DFT results

When β-HgCrO4 is calculated with r2SCAN+U, the V/N is 15.0 Å³/atom.

In the lab, MgTa2O6 (P42/mnm) shows a volume of 11.38 Å³/atom (diffraction). We ran PBE0 on trirutile-type MgTa2O6 and found that its V/N is 11.4 Å³/atom.

When triclinic Ca2Zr5O12 (space group P-1) is calculated with DFT (r2SCAN), the V/N is 12.7 Å³/atom.

When rhombohedral PbIn32Sn8S31 (space group R3) is calculated with HSEsol, the V/N is 26.6 Å³/atom.

When orthorhombic Cu2NiSi (space group Cmce) is calculated with DFT (r2SCAN), the V/N is 11.3 Å³/atom.

When Ca2WH6 (space group R-3m) is calculated with DFT (r2SCAN), the V/N is 11.4 Å³/atom.

We ran r2SCAN+rVV10 on Ta10Se5S14 (space group R3) and found that its V/N is 19.6 Å³/atom.

We ran rev-vdW-DF2 on monoclinic Pt3(NH3)2(As2)3 (space group P21/c) and found that its V/N is 13.5 Å³/atom.

Experiment gives Li2GeO3 (Cmc21) a volume of 10.66 Å³/atom (diffraction). When monoclinic Li2GeO3 (space group C2/c) is calculated with DFT (PBEsol), the V/N is 8.4 Å³/atom.

When Ag2HgGeS4 (space group Pc) is calculated with hybrid DFT (HSE06), the V/N is 23.4 Å³/atom.

When monoclinic Zr11SnN16 (space group Pm) is calculated with DFT (r2SCAN), the V/N is 12.4 Å³/atom.

We ran r2SCAN+rVV10 on KPt2 (space group P6/mmm) and found that its V/N is 25.8 Å³/atom.

When Ga3AsSe3 (space group Cm) is calculated with r2SCAN+rVV10, the V/N is 24.1 Å³/atom.

When monoclinic BaGeSi5N8 (space group Cc) is calculated with hybrid DFT (HSE06), the V/N is 12.2 Å³/atom.

When trigonal Cr3Pt2N2 (space group P-3m1) is calculated with DFT (PBEsol), the V/N is 10.4 Å³/atom.

When Lu2Co3Ga (space group P63/mmc) is calculated with DFT (r2SCAN), the V/N is 15.6 Å³/atom.